Simulation summary

Task: estimate the PET-OMat-S (machine-learned potential) result for InCuNi$_2$ (I4/mmm) (remark: without LO-TO splitting).
Answer: highest phonon wavenumber at q = 0 (without LO–TO splitting) 241 cm-1

Q: What does PET-OMat-S (machine-learned potential) give for SnV$_6$Ge (Pm$\bar{3}$)?
A: The G$_{VRH}$ is 37.31 GPa, the isotropic Young's modulus in the Voigt–Reuss–Hill (VRH) scheme is 103.4 GPa, the highest zone-center phonon frequency of the computed cell is 258.9 cm-1, the mixing energy relative to V$_3$Sn and V$_3$Ge in the Pm$\bar{3}$n structure is 17.47 meV atom⁻¹, the Poisson's ratio (Voigt–Reuss–Hill average) is 0.386 and the aggregate compressional wave velocity V$_P$ is 5.307 km/s.

Task: estimate the LDA result for Hf$_2$CN$_4$ (P$\bar{3}$m1).
Answer: orientationally averaged effective hole mass (harmonic average) 1.559 m_0

Q: What does r²SCAN give for Mg2Hf2AsP3 (Pm) (at 6 GPa) (remark: without LO-TO splitting)?
A: The highest phonon wavenumber at q = 0 (without LO–TO splitting) is 357 cm-1.

Task: estimate the N12 result for SnInAu (F$\bar{4}$3m) (remark: without LO-TO splitting).
Answer: highest phonon wavenumber at q = 0 (without LO–TO splitting) 115 cm-1

Task: estimate the PBEsol result for monoclinic H$_2$CdO$_2$.
Answer: static dielectric constant ε$_0$ 8.8

Task: estimate the MACE-MPA-0 (machine-learned potential) result for Ag$_4$Ge$_2$Te$_5$S (Cm).
Answer: polycrystalline shear wave velocity 1.333 km/s and Debye temperature (elastic) 142.9 K

Experimentally, unstrained CuGeO3 (Pmma) has a highest zone-centre phonon of 879 cm⁻¹ (Raman scattering).
Q: What does HSE06+D3(BJ) give for orthorhombic copper germanate (under biaxial strain of +0.5% in the (001) plane) (remark: not the ground state; without LO-TO splitting)?
A: The highest phonon wavenumber at q = 0 (without LO–TO splitting) is 901 cm-1.

Task: estimate the PBEsol result for LiScSSe (P3m1).
Answer: lowest ω$_{opt}$(Γ) (< 0 if imaginary) 128.4 cm-1

Task: estimate the OFR2 result for PtSrBaCl (P2$_1$/m).
Answer: calculated E$_{gap}$ 0.00 eV

Task: estimate the DD-RSH-CAM result for bismuth oxyselenide (Bi$_2$O$_2$Se) (I4/mmm) (uniaxial strain ε = +1% along [100]).
Answer: calculated lowest direct band-gap energy E$_{dir}$ 1.965 eV

Q: What does LC-ωPBE give for Sn$_2$HfO$_6$ (P$\bar{3}$1m) (uniaxial strain ε = +1.2% along [0001])?
A: The calculated E$_{gap}$ is 10.70 eV.

Task: estimate the TASK result for antifluorite rubidium oxide.
Answer: calculated E$_{gap}$ 3.88 eV

Q: What does PBEsol give for Cd$_4$ZnBeTe$_6$ (Cm)?
A: The lowest ω$_{opt}$(Γ) (< 0 if imaginary) is 32.37 cm-1.

Q: What does optB88-vdW give for spinel Rh$_2$CdO$_4$ (same cell size and shape as ZnRh$_2$O$_4$)?
A: The calculated lowest direct band-gap energy E$_{dir}$ is 1.062 eV.

Q: What does PET-OMat-S (machine-learned potential) give for YCaPS (R3m) (remark: without LO-TO splitting)?
A: The highest phonon wavenumber at q = 0 (without LO–TO splitting) is 299 cm-1.